Calculated properties

Within r2SCAN, trigonal Ca3N2 (P-3m1) is found to have an energy of formation of -0.9 eV/atom. Experiment gives Ca3N2 (Ia-3) a formation enthalpy of -431 kJ/mol (298 K, Barin thermochemical tables).
Within HSE06, tetragonal InLa4Te3 (I4/mmm) (remark: doubtful: it includes the strain energy of another functional's geometry) is found to have an energy of formation of -1.5 eV/atom.